crystal  space group  case  method  remark  result  expt.
BaAuP  P63/mmc  -  DFT (LDA)  -  DOS near EF (about ±0.2 eV) 0.169 states/eV per atom  -
SrCd4  I4/mmm  -  WC  -  calculated Eg 0.00 eV  -
Heusler HfPd2Al  Fm-3m  -  DFT-PBEsol  without LO-TO splitting  top zone-centre optical mode 241 1/cm  -
Ti2RuAl  P4/mmm  -  MACE-MPA-0 (machine-learned potential)  without LO-TO splitting  top zone-centre optical mode 299 1/cm  -
wurtzite cadmium telluride  P6_3mc  at a pressure of 1.5 GPa  rev-vdW-DF2  -  calculated Eg 0.62 eV  CdTe (P63mc): band gap = 1.47 eV (film, UV-Vis absorption)
ZrSiC2  P3m1  -  MACE-MPA-0 (machine-learned potential)  -  Hill-averaged shear modulus GH 28.33 GPa; isotropic Young's modulus in the Voigt–Reuss–Hill (VRH) scheme 79.81 GPa; elastic stiffness constant C11 205.1 GPa; elastic stiffness constant C12 112.5 GPa; elastic stiffness constant C13 109.1 GPa; elastic stiffness constant C33 240.9 GPa  -
antifluorite rubidium sulfide  -  uniaxial [001] strain of +2.25%  rSCAN  -  average electron effective mass 0.35 m_0  -
rock-salt magnesium selenide  -  -  PBEsol+D3  -  atomic volume 19.8 A^3/atom  -
In3P2N  I-4m2  -  DFT (LDA)  -  atomic volume 21.0 A^3/atom  -
γ-magnesium silver antimonide  -  -  DFT-PBEsol  -  DOS near EF (about ±0.2 eV) 0.163 states/eV per atom; avg. Fermi velocity vF 7.229 10⁵ m/s; Hill-averaged shear modulus GH 22.57 GPa; isotropic Young's modulus in the Voigt–Reuss–Hill (VRH) scheme 60.91 GPa; elastic stiffness constant C11 82.95 GPa; elastic stiffness constant C12 59.63 GPa  MgAgSb (I-4c2): Young's modulus = 55 GPa (polycrystal, nanostructure, indentation)
AlBNP  P3m1  biaxially strained by +0.8% in the (0001) plane  DFT-PBEsol  -  strain-induced change in total energy 1.883 meV atom⁻¹; mean in-plane stress σ∥ (positive = tensile) 3.373 GPa  -
AlB2P3  I-4m2  -  DFT-r2SCAN  -  calculated direct band gap 0.990 eV  -
YGaN2  P3m1  -  DFT-PBEsol  -  calculated direct band gap 1.128 eV  -
VC2  P6/mmm  at the lattice parameters of VB2  DFT-r2SCAN  -  magnetization M 0.21 μB/atom  -
Pd (palladium)  Fm-3m  biaxially strained by +0.75% in the (001) plane  DFT-r2SCAN  -  phonon-limited basal-plane resistivity at room temperature 9.727 μΩ-cm; phonon-induced electrical resistivity in the c direction at room temperature 9.937 μΩ-cm; λep 0.402; average distance an electron travels between collisions at room temperature 7.639 nm  unstrained Pd (Fm-3m): resistivity = 10.8 μΩ cm (bulk value), resistivity = 10.8 μΩ cm (293 K)
zinc-blende GaSb  F-43m  -  DFT-PBEsol  -  Hill-averaged shear modulus GH 31.01 GPa; isotropic Young's modulus in the Voigt–Reuss–Hill (VRH) scheme 77.48 GPa; elastic stiffness constant C11 80.78 GPa; elastic stiffness constant C12 36.90 GPa; elastic stiffness constant C44 39.10 GPa; Voigt-Reuss-Hill Poisson ratio ν_VRH 0.249  shear modulus = 34.2 GPa (isotropic average of measured elastic constants), Young's modulus = 76 GPa (sphalerite), C11 = 88.38 GPa, C12 = 40.23 GPa (single crystal, 300 K), C44 = 43.2 GPa (cubic), Poisson's ratio = 0.248 (isotropic average of measured elastic constants)
KI (potassium iodide)  Fm-3m  -  DFT-PBE  -  calculated Eg 3.85 eV  band gap = 6.0 eV (rocksalt)
CdI2-type palladium ditelluride  -  biaxially strained by -0.8% in the (0001) plane  SevenNet-0 (machine-learned potential)  -  strain-induced change in total energy 0.519 meV atom⁻¹; mean in-plane stress σ∥ (positive = tensile) -0.400 GPa  -
InGaN2  P-4m2  -  HSE06@PBE  -  calculated direct band gap 1.335 eV  In0.5Ga0.5N (alloy, wurtzite, P63mc): band gap = 1.75 eV (film, 295 K, optical absorption)
half-Heusler ScNiSb  F-43m  -2.4% uniaxial strain along [001]  DFT-PBEsol  -  ρ 6.898 g/cc; ⟨dNN⟩ 2.603 angstrom; shortest Sb–neighbor distance in the first coordination shell 2.603 angstrom; d_max from Sb to its first coordination shell 2.603 angstrom; ⟨ε⊥⟩ 0.565 %  -
YAlN2  P3m1  biaxially strained by -2% in the (0001) plane  PET-OMat-S (machine-learned potential)  -  strain-induced change in total energy 6.466 meV atom⁻¹; mean in-plane stress σ∥ (positive = tensile) -3.758 GPa  -
Cr (chromium)  Im-3m  -  DFT-PBEsol  doubtful  DOS near EF (about ±0.4 eV) 0.737 states/eV per atom; Hill-averaged shear modulus GH 139.0 GPa; isotropic Young's modulus in the Voigt–Reuss–Hill (VRH) scheme 358.5 GPa; elastic stiffness constant C11 542.3 GPa; elastic stiffness constant C12 154.7 GPa; elastic stiffness constant C44 111.0 GPa  shear modulus = 115.4 GPa, Young's modulus = 280 GPa, C11 = 339.8 GPa (bcc, 298 K), C12 = 70.2 GPa (bcc, 300 K), C44 = 100.8 GPa (bcc, single crystal, 298 K, adiabatic)
PbZnSe2  P-4m2  -  PET-MAD-S 1.6 (machine-learned potential)  -  formation energy per atom -0.56 eV atom⁻¹  -
B32 lithium aluminide  -  -  AM05  -  atomic volume 15.8 A^3/atom  -
magnesite (magnesium carbonate)  R-3c  -  DFT-r2SCAN  -  formation energy per atom -2.25 eV atom⁻¹  formation enthalpy = -1095.8 kJ/mol (298 K)
AgAl  P-3m1  -  PET-OMAD-S (machine-learned potential)  without LO-TO splitting  top zone-centre optical mode 320 1/cm  -
sphalerite zinc selenide  -  -  DFT-PBE  -  calculated Eg 1.18 eV  band gap = 2.7 eV (bulk)
c-boron arsenide  -  (001) biaxial strain, ε∥ = +2.25%, ε⊥ = 0  DFT-PBEsol  -  strain-induced change in total energy 14.11 meV atom⁻¹; mean in-plane stress σ∥ (positive = tensile) 7.124 GPa  -
LaSnPb2  P4/mmm  -  WC  -  atomic volume 28.7 A^3/atom  -
B1 niobium carbide  -  uniaxial [110] strain of +2.4%  DFT-PBEsol  -  calculated Eg 0.00 eV  unstrained NbC (Fm-3m): band gap = 0 eV (a metal, no gap)
YScIn2N4  I-4m2  -  DFT-PBEsol  -  average electron effective mass 0.20 m_0  -
antifluorite sodium selenide  Fm-3m  biaxially strained by +0.5% in the (111) plane  DFT-PBEsol  -  calculated direct band gap 1.977 eV  -